DFT results

Within r2SCAN+rVV10, intermetallic Ti3Pt2Be (space group P21/m) is found to have an average volume per atom of 15.1 Å³/atom. As measured, AgCuS (Pmc21) has a volume of 17.63 Å³/atom (120 K, diffraction). Within r2SCAN meta-GGA, silver copper sulfide (space group Pnma) is found to have an average volume per atom of 16.3 Å³/atom. CuNb3S6 (copper niobium sulfide) (space group Cmc21) (non-spin-polarized) was studied in r2SCAN+rVV10, where its average volume per atom equals 18.7 Å³/atom. cesium cobalt trichloride (space group Pm-3m) was studied in r2SCAN+U+rVV10, where its E_f equals -1.58 eV atom⁻¹.